First-principles data

cubic potassium niobium oxide, +1% [001] uniaxial strain
functional: MACE-MPA-0 (machine-learned potential)
atomic volume: 13.4 Å³/atom
measured: unstrained KNbO3 (P4mm): volume = 12.98 Å³/atom (diffraction)

antiferrodistortive strontium titanium oxide, biaxially strained by -1% in the (001) plane
functional: DFT-LDA
strain energy Es: 2.665 meV per atom
average in-plane stress (tensile positive): -3.710 GPa

MoNb2TaS8 (No. 25), at 1 gigapascals
functional: r2SCAN+D3(BJ)
distance from S to its farthest first-shell neighbor: 2.472 Å
relative change in volume ΔV/V0: -2.034 %

NiCuCo2Mo4 (No. 25)
functional: r2SCAN+rVV10
remark: doubtful: it includes the strain energy of another functional's geometry
formation energy from the elements: 0.15 eV/atom